First-principles data

RhIrNb6 (Pm-3) / r²SCAN / electronic DOS in a window of about ±0.4 eV centered on the Fermi energy: 0.746 states/eV per atom / Voigt–Reuss–Hill shear modulus: 102.8 GPa / Young's modulus E in the Hill approximation: 267.7 GPa / maximum zone-centre phonon frequency ω_max of the modelled cell: 302.9 cm-1 / energy of mixing ΔE_mix (reference states: Nb3Rh and Nb3Ir, both in space group Pm-3n): 0.450 meV/atom / Poisson's ratio (Hill): 0.302
Al6N2P2SbAs (P1) / LDA / electronic DOS in a window of about ±0.4 eV centered on the Fermi energy: 0.078 states/eV per atom
SnAgY (P-6m2) / HSE06 / electronic DOS in a window of about ±0.4 eV centered on the Fermi energy: 0.229 states/eV per atom
η-Mn3N2 (I4/mmm), uniaxial [001] strain of -2.4% / PBEsol / electronic DOS in a window of about ±0.4 eV centered on the Fermi energy: 0.657 states/eV per atom / maximum zone-centre phonon frequency ω_max of the modelled cell: 678.1 cm-1 / largest on-site spin moment: 2.373 μ_B; vs expt.: unstrained Mn3N2 (I4/mmm): ordered moment 3.4 μB (for Mn, 11 K, neutron powder diffraction)